{"formula": "beta-calcium metaphosphate", "xc": "r2SCAN", "electronic dielectric permittivity εel (r2SCAN meta-GGA)": 2.56}
{"formula": "lithium cadmium borate", "sg": "P-1", "xc": "r2SCAN", "electronic dielectric permittivity εel (r2SCAN meta-GGA)": 3.13}
{"formula": "NbTiBiO6", "sg": "Pna21", "xc": "r2SCAN", "electronic dielectric permittivity εel (r2SCAN meta-GGA)": 6.51}
{"formula": "HgPrCsSe3", "sg": "Cmcm", "xc": "r2SCAN", "electronic dielectric permittivity εel (r2SCAN meta-GGA)": 5.69}
{"formula": "sodium hydrogen cyanamide", "sg": "Pbcm", "xc": "r2SCAN", "electronic dielectric permittivity εel (r2SCAN meta-GGA)": 2.51}
{"formula": "rutile germanium dioxide", "sg": "P42/mnm", "xc": "r2SCAN", "electronic dielectric permittivity εel (r2SCAN meta-GGA)": 3.99, "expt.": "electronic permittivity 4.1 (in the basal plane)"}
{"formula": "thallium tetrafluoroborate", "sg": "Pnma", "xc": "r2SCAN", "electronic dielectric permittivity εel (r2SCAN meta-GGA)": 2.36}
{"formula": "LaAsO3", "sg": "P21/c", "xc": "r2SCAN", "electronic dielectric permittivity εel (r2SCAN meta-GGA)": 4.26}
{"formula": "LiScSi2O6", "sg": "C2/c", "xc": "r2SCAN", "electronic dielectric permittivity εel (r2SCAN meta-GGA)": 2.99}
{"formula": "Ga11Si36C36SbN12", "sg": "Cm", "xc": "r2SCAN", "electronic dielectric permittivity εel (r2SCAN meta-GGA)": 6.61}
{"formula": "SnCdCu2SeS3", "sg": "Cm", "xc": "r2SCAN", "electronic dielectric permittivity εel (r2SCAN meta-GGA)": 10.83}
{"formula": "MgSbF5", "sg": "C2/c", "xc": "r2SCAN", "electronic dielectric permittivity εel (r2SCAN meta-GGA)": 2.43}